First-principles data

| crystal | symmetry | case | theory | remark | formation energy per atom [eV/atom] | lab value |
|---|---|---|---|---|---|---|
| InLiSe | P4/mmm | - | AM05 | - | -0.47 | - |
| GaAl2N3 | Cm | Cm order with 44% unlike pairs | MACE-MPA-0 (machine-learned potential) | - | -1.15 | - |
| In3Al3P5As | Pmm2, No. 25 | - | GGA-PBE | - | -0.40 | - |
| Gd2FeRh5B2 | P4/mbm | - | PBE+U | - | -0.57 | - |
| Cs4TiSnCl12 | P4/mmm | - | AM05 | doubtful: it includes the strain energy of another functional's geometry | -1.65 | - |
| CaVPd | Pbcm | - | GGA-PBE | - | -0.12 | - |
| MnPtNi6 | P4/mmm | - | PET-OMat-S (machine-learned potential) | - | -0.08 | - |
| V3Mn3Ga2N2 | P-4m2 | - | GGA-PBE | - | -0.47 | - |
| TaMoS3Se | P3m1, No. 156 | - | rev-vdW-DF2 | - | -1.02 | - |
| TiMn2As | I41/amd | - | GGA-PBE | - | -0.50 | - |
| GeWS2Te2 | P3m1 | - | rev-vdW-DF2 | - | -0.18 | - |
| TaWS4 | P-6m2 | - | GGA-PBE | doubtful: it includes the strain energy of another functional's geometry | -1.00 | - |
| HfPd3 | R-3m, No. 166 | - | r2SCAN+rVV10 | - | -0.88 | HfPd3 (P63/mmc): formation enthalpy = -354 kJ/mol |
| GePN3 | Amm2, No. 38 | - | r²SCAN | - | -0.22 | - |
| HfNb2Si6 | C222, No. 21 | - | LAK | doubtful: it includes the strain energy of another functional's geometry | -0.41 | - |
| Y3Fe3Co10C2 | P6/mmm, No. 191 | - | GGA-PBE | - | -0.14 | - |
| In2AlGaSe6 | R3, No. 146 | - | RPBE | doubtful: it includes the strain energy of another functional's geometry | -0.44 | - |
| TiTa8AlC6 | P-6m2 | - | r²SCAN | doubtful | -0.65 | - |
| MnFe2Ni3 | P4/mmm, No. 123 | - | WC | doubtful: it includes the strain energy of another functional's geometry | 0.00 | - |
| Li2TaNbAs2Cl2 | P-6m2 | - | PBE+D3(BJ) | - | -0.58 | - |
| CdZn6Se3Te4 | R3m | - | r²SCAN | - | -0.64 | - |
| Cs2PbCuBr6 | Fm-3m | - | GGA-PBEsol | - | -1.24 | - |
| Al2TeSe | R3m, No. 160 | - | PBE+D3(BJ) | - | -0.44 | - |
| Si2GeSn | P3m1, No. 156 | - | r²SCAN | - | 0.14 | - |